Simulation summary

Compound, Symmetry, Case, experiment, Method, Remark, Result
Ga₄N₂PAs, "P3m1, trigonal", -, -, MS-PBEl, -, mean atomic volume 16.4 Å³/atom
PbSb2O6-type nickel(II) antimonate, -, -, -, hybrid DFT (HSE06), doubtful: it includes the strain energy of another functional's geometry, ΔH_f -1.41 eV atom⁻¹
ZrV₅Cr₂, "I4/mmm, tetragonal", -, -, DFT (r2SCAN), -, ΔH_f 0.26 eV atom⁻¹
MnFe₃B₄, "C2/m, monoclinic", -, -, DFT (r2SCAN), -, density of states N(E) averaged over approximately E_F ± 0.4 eV 0.422 states/eV per atom; degree of spin polarisation around E_F -34.53 %; largest single-site spin moment (m_max) 2.440 Bohr magnetons; total energy with respect to the Pmm2-ordered phase -1.759 meV/atom
MgMnSe₂, "P4̄m2, tetragonal", -1% (001) biaxial strain, -, DFT (PBEsol), -, mean in-plane stress (negative in compression) -0.435 GPa
CrSiS3, R-3, -, -, r²SCAN+rVV10, not the ground state, mean atomic volume 18.9 Å³/atom
NaIn₂Br₃, "C2/c, monoclinic", "ordered, space group C2, 56% unlike pairs", -, SevenNet-l3i5 (machine-learned potential), -, polycrystalline shear modulus in the Voigt-Reuss-Hill approximation 5.07 GPa; Hill Young's modulus E_H 13.36 GPa; highest zone-center phonon frequency of the computed cell 116.4 1/cm; total energy with respect to the Immm-ordered phase 3.342 meV/atom; Poisson's ratio (Hill) 0.317; longitudinal acoustic velocity (polycrystalline average) 2.216 km/s
Rb₂Cu₂HfTe₄, "C2/m, monoclinic", -, -, PET-OMat-S (machine-learned potential), without LO-TO splitting, highest optical phonon frequency at Γ 159 1/cm
Ga₂Hf₂O₇, "C2/m, monoclinic", -, -, BLYP, -, calculated VBM–CBM gap 3.03 eV
epsilon-tellurium(IV) iodide, -, -2.4% (001) biaxial strain, "unstrained TeI4 (orthorhombic, Pnma): density 5.145 g/cm³", HSE06+D3, -, unit-cell parameter a 16.93 Å; cell length c 12.12 Å; mass per unit volume 4.854 g/cm3; average distance from each atom to its closest neighbor 2.845 Å; smallest first-neighbour distance of tellurium 2.750 Å; maximum first-shell bond length around tellurium 2.754 Å
Mg₂NiPdO₆, "R3, rhombohedral", -, -, DFT (r2SCAN), -, ΔH_f -1.66 eV atom⁻¹
disilver telluride, "Cmcm, orthorhombic", -, -, hybrid DFT (HSE06), doubtful: it relaxed to a cell whose proportions differ from the given one's by over 8%, calculated lowest direct band-gap energy E_dir 1.236 eV; polycrystalline shear modulus in the Voigt-Reuss-Hill approximation 7.10 GPa; Hill Young's modulus E_H 19.04 GPa; Poisson's ratio (Hill) 0.341; longitudinal acoustic velocity (polycrystalline average) 2.097 km/s; polycrystalline transverse sound velocity 1.029 km/s
HfNb₄C₅, "R3̄m, rhombohedral", -, -, SevenNet-l3i5 (machine-learned potential), -, mean atomic volume 11.6 Å³/atom
SrB₂S₄, "R3̄, rhombohedral", "+3% (0001) biaxial strain, out-of-plane dimension fixed", -, DSH, -, calculated VBM–CBM gap 4.98 eV
C6H6N4O2, P-1, -1% biaxial strain in the (100) plane, -, r²SCAN+D3(BJ), doubtful, electron effective mass 2.89 m₀
MgZn2SSe2, Cmc21, -, -, DFT (PBEsol), -, electron effective mass 0.15 m₀
YCo₂As₂, "I4/mmm, tetragonal", -, -, HSE03, -, net magnetic moment μ 0.40 μ_B/atom
Zn₄O₃S, "I4̄2m, tetragonal", "uniaxial ε_[110] = +1.6%, ε_⊥ = 0", -, DFT (PBEsol), -, electron effective mass 0.12 m₀
Cs2NaLaBr2Cl4, I4/mmm, -, -, HSE06+D3(BJ), -, calculated VBM–CBM gap 6.11 eV
zinc fluorozirconate, "R3̄m, rhombohedral", in the CdZrF₆ lattice, -, DFT (r2SCAN), doubtful: it relaxed to a cell whose proportions differ from the given one's by over 8%, calculated lowest direct band-gap energy E_dir 6.697 eV
CoNiCl₆, "P3̄1m, trigonal", -, -, vdW-DF-cx, -, mean atomic volume 20.1 Å³/atom
RbLaS₂, "R3̄m, rhombohedral", -, "volume 30.54 Å³/atom (293 K, diffraction)", DFT (PBEsol), -, mean atomic volume 29.7 Å³/atom
C₇H₆Bi₂, "P2₁, monoclinic", -, -, HSE06+D3, -, calculated lowest direct band-gap energy E_dir 1.867 eV
SrCu, "Pm3̄m, cubic", -, -, PET-OMAD-S (machine-learned potential), -, Debye temperature from elastic constants 210.6 K
Zr₂CuAl, "P4/mmm, tetragonal", -, -, DFT (PBEsol), -, Debye temperature from elastic constants 367.5 K
NiAuCu2In8, I4/mmm, -, -, hybrid DFT (HSE06), without LO-TO splitting, highest optical phonon frequency at Γ 184 1/cm
In₄SeS₂, "R3̄m, rhombohedral", in the Bi₄SeS₂ lattice, -, rVV10, -, calculated VBM–CBM gap 0.00 eV
selenious anhydride, "I4₁/amd, tetragonal", -, "SeO2 (downeyite, P42/mbc): density 4.161 g/cm³ (X-ray)", rev-vdW-DF2, -, mass per unit volume 4.646 g/cm3; average distance from each atom to its closest neighbor 2.053 Å; unit-cell parameter a 4.035 Å; cell length c 9.744 Å; minimum distance from Se to any other atom 2.053 Å
Sc₃Ni, "Cmcm, orthorhombic", -, -, DFT (r2SCAN), -, maximum first-shell bond length around scandium 2.625 Å
alpha-divanadium pentoxide, "Pmmn, orthorhombic", shear strain of +3% between the [001] and [010] directions, -, MS-PBEl, -, m_h* (harmonic average over directions) 2.602 m₀
PbSi₅Ge₆, "C222, orthorhombic", -, -, PET-OMat-S (machine-learned potential), -, B_0 62 GPa
Y₄LuP₅, "I4/m, tetragonal", -, -, DFT (r2SCAN), -, mass per unit volume 5.043 g/cm3; average distance from each atom to its closest neighbor 2.808 Å; unit-cell parameter a 8.936 Å; cell length c 5.653 Å; average Lu-site bond length (6 nearest neighbors) 2.805 Å